Within DFT-LDA, In₃GaP₃As (Pm, No. 6) (biaxially strained by -2.25% in the (001) plane) is found to have an atomic volume of 23.4 A^3/atom. Within AM05, MnIr₂Al₃ (P4/mmm, No. 123) is found to have a formation energy from the elements of -0.71 eV/atom. YRh₂PtB (P4/mmm, No. 123) (same cell size and shape as LaRh₂PtB) was studied in HSE06 hybrid DFT, where its density of states N(E) averaged over approximately E_F ± 0.2 eV equals 0.042 states/eV per atom. MgZnO₂ (P4/mmm, No. 123) (uniaxial [110] strain of +1%) was studied in r2SCAN meta-GGA, where its computed lowest direct band-gap energy E_dir equals 3.616 eV. When MgZnO2 (alloy, P63mc) is measured, the band gap is 4.5 eV (film). Mg₂Sn₃S₃Se₂ (R3̄m, No. 166) was studied in r2SCAN meta-GGA, where its atomic volume equals 23.1 A^3/atom. Within DFT-LDA, GeClBr (C2/m, No. 12) (pressure: 1 GPa) is found to have a computed lowest direct band-gap energy E_dir of 2.001 eV. B₄P₂AsSb (R3m, No. 160) was studied in GFN1-xTB (tight binding), where its atomic volume equals 13.3 A^3/atom. Within HSE06 hybrid DFT, SiO₂ (P2₁, No. 4) (pressure: 8 GPa) is found to have a computed energy band gap of 7.83 eV. In the lab, SiO2 (phase not stated) at ambient pressure shows a band gap of 9.0 eV (indirect). Within HSE06 hybrid DFT, Nb2C (P-31m) (on the lattice of W2C) is found to have a density of states N(E) averaged over approximately E_F ± 0.2 eV of 0.314 states/eV per atom. Zn₂BiSbO₆ (R3̄, No. 148) was studied in HSE06+BSE, where its refractive index at 589 nm including excitonic effects equals 2.337. Within DFT (PBEsol), wolframite InTaO₄ (P2/c, No. 13) (biaxially strained by +1% in the (001) plane) is found to have a ΔE vs. the undeformed cell of 2.109 meV/atom and a mean biaxial stress (tension positive) of 2.763 GPa. Within MEAM (force field), Mn₂Fe₂Ni (I4mm, No. 107) (uniaxial [001] strain of +0.5%) is found to have a minimum optical phonon frequency ω_min at the Γ point (imaginary modes negative) of 92.42 cm⁻¹. Within DFT (PBEsol), Ga₅Sn (Cmmm, No. 65) (remark: without LO-TO splitting) is found to have a highest optical phonon frequency at Γ of 147 cm⁻¹. PbMg4Te2SSe2 (Cm) was studied in SOGGA, where its CBM effective mass equals 0.40 m0. BaPbLu4O8 (Amm2) was studied in DFT (PBEsol), where its CBM effective mass equals 0.69 m0. FrRuCl₂F₄ (P1̄, No. 2) was studied in HSE06 hybrid DFT (remark: not the ground state), where its maximum atom-resolved spin moment equals 1.850 Bohr magnetons.